With HSE06 hybrid DFT, we obtain for O substituting for N (site 2 of 7) in Y3Sc2Al2N7 (space group R3m) (1 in 21) a calculated maximum gap around the Fermi energy of 1.065 eV and a calculated electronic gap between occupied and empty levels of 0.000 eV. With DFT (PBE), we obtain for scandium yttrium aluminum nitride (Sc4YAlN6) (space group #5) a calculated maximum gap around the Fermi energy of 0.306 eV and a calculated electronic gap between occupied and empty levels of 0.306 eV. With HSE06+D3(BJ), we obtain for CdZnO2 (space group P3m1) a calculated maximum gap around the Fermi energy of 1.240 eV and a calculated electronic gap between occupied and empty levels of 1.240 eV. Calculations on Al-site Sn (SnAl) (site 2 of 4) in ordered AlAs0.875Sb0.125 (space group #5) (1 of 16 replaced) with r²SCAN+rVV10 yield a calculated maximum gap around the Fermi energy of 1.386 eV and a calculated electronic gap between occupied and empty levels of 0.000 eV. Calculations on a neutral C-on-Si antisite (site 1 of 3) in 6H-SiC (space group P63mc) (48-atom cell) with DFT (PBEsol) yield a calculated maximum gap around the Fermi energy of 1.384 eV and a calculated electronic gap between occupied and empty levels of 1.384 eV. Experimentally, undoped SiC (6H, P63mc) has a band gap of 3.0 eV (300 K). Calculations on ordered Ge1.5Si1.5N4 (space group #166) with PBE+D3(BJ) yield a calculated maximum gap around the Fermi energy of 2.568 eV and a calculated electronic gap between occupied and empty levels of 2.568 eV. With MS2, we obtain for wurtzite GaP (space group #186) a calculated maximum gap around the Fermi energy of 1.762 eV and a calculated electronic gap between occupied and empty levels of 1.762 eV. Experimentally, GaP (P63mc) has a band gap of 2.19 eV (nanostructure, film, 10 K, photoluminescence excitation). Calculations on neutral antisite Cd on the Pb sublattice (CdPb) in PbCdPF (space group #129) (supercell size: 32 atoms) with HSEsol yield a calculated maximum gap around the Fermi energy of 0.955 eV and a calculated electronic gap between occupied and empty levels of 0.955 eV. Calculations on copper iron titanium oxide (CuFeTi2O6) (space group #146) with HSEsol yield a calculated maximum gap around the Fermi energy of 1.357 eV, a calculated electronic gap between occupied and empty levels of 1.357 eV and a maximum spin magnetic moment on a single atom of 4.002 μB. Calculations on ordered AlSe0.75S0.25 (space group #156) with PBE+D3(BJ) yield a calculated maximum gap around the Fermi energy of 1.145 eV and a calculated electronic gap between occupied and empty levels of 1.145 eV. With HSE06 hybrid DFT, we obtain for ordered PbS0.5Se0.5 (space group #156) a calculated maximum gap around the Fermi energy of 1.648 eV and a calculated electronic gap between occupied and empty levels of 1.648 eV. In experiments on PbS0.5Se0.5 (alloy, Fm-3m), the band gap is 0.33 eV (300 K). With DFT (PBEsol), we obtain for a neutral S interstitial (S_{i}) in Zn3S2Se (space group #119) ((001)-oriented, in-plane biaxial strain of -1.5%, supercell size 30 atoms) a calculated maximum gap around the Fermi energy of 1.723 eV and a calculated electronic gap between occupied and empty levels of 1.723 eV.